Calculated properties

Pd<sub>5</sub>Ni in P4/mmm | AM05 | density of states within about 0.2 eV of the Fermi energy: 1.773 states/eV per atom | degree of spin polarisation around E<sub>F</sub>: -35.71 % | largest on-site spin moment: 0.878 μB
MoIrGe in F-43m, with the lattice vectors of TiIrGe | HISS+SOC | density of states within about 0.2 eV of the Fermi energy: 0.645 states/eV per atom | ⟨v<sub>F</sub>⟩: 3.921 10⁵ m/s
SrAg<sub>5</sub> in P6/mmm | CHGNet 0.3.0 (machine-learned potential) (remark: without LO-TO splitting) | highest Γ-point phonon frequency: 166 cm⁻¹
AuAlSiSe<sub>4</sub> in I-4 | r2SCAN+D3(BJ)+SOC | volume: 23.6 Å3/atom
KZn2InSe4 in I222 | GGA-PBEsol | volume: 27.1 Å3/atom
Sc<sub>2</sub>AlN<sub>3</sub> in I4/mmm, ε_[001] = +0.75%, uniaxial | HSE06 | volume: 10.5 Å3/atom
BaSr3Zn2 in P4mm, -1% uniaxial strain along [001] | SevenNet-0 (machine-learned potential) | total energy per atom referenced to zero strain: 0.325 meV/atom | axial stress under uniaxial loading (tensile positive): -0.261 GPa
NaLi<sub>2</sub>BiBr<sub>6</sub> in R-3 | HSE06 | volume: 29.9 Å3/atom
HgGa<sub>4</sub>Sb<sub>4</sub>Te in R3m, ε_[11-20] = -1%, uniaxial | GGA-PBEsol | total energy per atom referenced to zero strain: 0.628 meV/atom | axial stress under uniaxial loading (tensile positive): -0.698 GPa
Sr<sub>2</sub>ZnO<sub>2</sub>Br<sub>2</sub> in C2/m, under biaxial strain of +1% in the (100) plane, other dimensions fixed | r²SCAN | lowest optical phonon frequency at Γ (imaginary shown as negative): 57.34 cm⁻¹ | average high-frequency dielectric constant: 3.465 | polarization-averaged long-wavelength refractive index: 1.861
CsCl-type VRu, ε<sub>biax</sub> = +3% in the (110) plane | PET-OMat-S (machine-learned potential) | volume: 14.0 Å3/atom [observed: unstrained VRu (Pm-3m): volume = 13.37 Å³/atom (diffraction)]
Mn<sub>4</sub>ZnGa<sub>3</sub>Ge<sub>4</sub> in Amm2 | MACE-MPA-0 (machine-learned potential) | E<sub>form</sub>: -0.13 eV/atom
KSrHgBi in F-43m | GGA-PBEsol | reciprocal of the direction-averaged inverse hole effective mass: 0.419 m_e | modulus of rigidity (Hill average): 18.12 GPa | polycrystalline Young's modulus (Hill): 44.15 GPa | stiffness matrix element C11: 47.56 GPa | stiffness matrix element C12: 15.41 GPa
Sr<sub>2</sub>H<sub>2</sub>O<sub>2</sub>ClBr in P3m1 | GGA-PBEsol | elastic Debye temperature θ<sub>D</sub>: 260.6 K
KAg<sub>3</sub>ZrSe<sub>4</sub> in P-43m | LAK | reciprocal of the direction-averaged inverse hole effective mass: 0.736 m_e
Be<sub>4</sub>SO<sub>3</sub> in Amm2, ε<sub>biax</sub> = +1% in the (001) plane | GGA-PBEsol | lowest optical phonon frequency at Γ (imaginary shown as negative): 135.5 cm⁻¹ | average high-frequency dielectric constant: 3.925 | polarization-averaged long-wavelength refractive index: 1.981
K2GeBr4 in C2/m, +0.5% biaxial strain in the (001) plane | HSE06 | computed lowest direct band-gap energy E<sub>dir</sub>: 3.367 eV
Cu<sub>2</sub>CdVS<sub>2</sub>Se<sub>2</sub> in Fmm2 | r²SCAN (remark: without LO-TO splitting) | highest Γ-point phonon frequency: 395 cm⁻¹
MgLaCuP<sub>2</sub> in P3m1 | r2SCANh+SOC | computed band-gap energy: 1.19 eV
Cs<sub>2</sub>LaBiS<sub>4</sub> in P2/m | r2SCAN+D4 | reciprocal of the direction-averaged inverse hole effective mass: 0.628 m_e
Pd<sub>7</sub>Cu in Fm-3m | HSE06 | incompressibility: 169 GPa
GdRu<sub>2</sub> in Fd-3m | HSE06 (remark: not the ground state; without LO-TO splitting) | highest Γ-point phonon frequency: 245 cm⁻¹
YSc<sub>2</sub>InN<sub>4</sub> in Pmmm, ε<sub>biax</sub> = +0.75% in the (010) plane | WC | computed band-gap energy: 0.62 eV
Sn<sub>2</sub>Ge<sub>3</sub>Si<sub>3</sub> in Cmm2 | HSE06 | volume: 24.5 Å3/atom
Ba<sub>6</sub>In<sub>2</sub>ON in Fm-3m | MACE-MPA-0 (machine-learned potential) | modulus of rigidity (Hill average): 10.72 GPa | polycrystalline Young's modulus (Hill): 28.80 GPa | highest zone-center phonon frequency of the computed cell: 229.4 cm⁻¹ | VRH Poisson's ratio: 0.343 | longitudinal sound velocity v<sub>l</sub> (polycrystalline): 2.948 km/s | polycrystalline shear wave velocity: 1.440 km/s
TaMoIrPt in Pmmm | LDA | density of states within about 0.2 eV of the Fermi energy: 0.519 states/eV per atom | ⟨v<sub>F</sub>⟩: 6.268 10⁵ m/s
Ba<sub>3</sub>P<sub>2</sub>Se<sub>8</sub> in R-3m | r2SCAN+D3(BJ)-ATM | lowest optical phonon frequency at Γ (imaginary shown as negative): -36.60 cm⁻¹
BaRhNiGa2 in I-4m2 | GGA-PBEsol (remark: without LO-TO splitting) | highest Γ-point phonon frequency: 263 cm⁻¹
CdZn3S3Te in P3m1, +1.5% uniaxial strain along [1-100], other dimensions held | HSE06 | computed band-gap energy: 1.10 eV
GaAlPSb in Pmm2, ε<sub>biax</sub> = +3% in the (010) plane | GGA-PBEsol (remark: doubtful: it relaxed to a cell whose proportions differ from the given one's by over 8%) | lowest optical phonon frequency at Γ (imaginary shown as negative): 75.88 cm⁻¹ | average lattice thermal conductivity at room temperature: 20.65 W/m·K | isotropic average of the lattice thermal conductivity tensor at room temperature in the absence of isotopic disorder: 21.15 W/m·K
Cu<sub>5</sub>Ga in Cmmm, under biaxial strain of +2% in the (001) plane, other dimensions fixed | rVV10 | density of states within about 0.2 eV of the Fermi energy: 0.319 states/eV per atom
CuCdZnO<sub>3</sub> in P-3m1 | vdW-DF2 | density of states within about 0.4 eV of the Fermi energy: 0.441 states/eV per atom | degree of spin polarisation around E<sub>F</sub>: -66.45 % | largest on-site spin moment: 0.545 μB